hexagonal silica [P6₃22], -1.6% [0001] uniaxial strain | PET-OMat-S (machine-learned potential) | cell volume per atom: 16.1 Å^3/atom; vs measured: unstrained SiO2 (P3221): volume = 12.58 Å³/atom (298 K, diffraction)
hexagonal Mn₄GeC₂As [P6̄m2] | hybrid DFT (HSE06) | computed VBM–CBM gap: 0.00 eV
monoclinic CoCuInSb [P2/m], +1.6% [010] uniaxial strain, lateral dimensions fixed | MACE-MPA-0 (machine-learned potential) | energy relative to the unstrained structure: 1.869 meV/atom | σ_uniaxial (tensile > 0): 2.031 GPa
NaHg2GaO4 [I-42m] | DFT-PBEsol | cell volume per atom: 15.3 Å^3/atom
orthorhombic manganese disulfide [Fmm2] | PBEsol+DMFT | maximum PM-phase persistent d-shell moment: 1.380 Bohr magnetons | largest instantaneous d-electron local moment: 2.287 Bohr magnetons | mass enhancement m*/m: 3.076
monoclinic ordered Sc₀.₃₇₅Ga₀.₁₂₅Al₀.₅N [Cm], under biaxial strain of +1% in the (010) plane | DFT (r2SCAN) | cell volume per atom: 12.1 Å^3/atom
Ta2TiNb12 [I4/m], -2.25% uniaxial strain along [001], other dimensions held | hybrid DFT (HSE06) | computed VBM–CBM gap: 0.00 eV
trigonal ZnAsP [P3m1] | DFT (LDA) | K_0: 83 GPa
trigonal RuNi₂Al₃ [P3̄m1], under biaxial strain of -0.75% in the (112̄0) plane | HSEsol | cell volume per atom: 11.9 Å^3/atom
cubic ordered Ba₀.₅Ca₀.₅Ta₀.₅Nb₀.₅O₃ [F4̄3m], +3% [001] uniaxial strain | DFT (r2SCAN) | cell volume per atom: 13.5 Å^3/atom
orthorhombic Cd₂BiPS₆ [Cmc2₁] | DFT (LDA) | electron band mass: 0.58 m₀
cubic TaW₂Al [Fm3̄m] | PET-OMat-S (machine-learned potential) | cell volume per atom: 16.3 Å^3/atom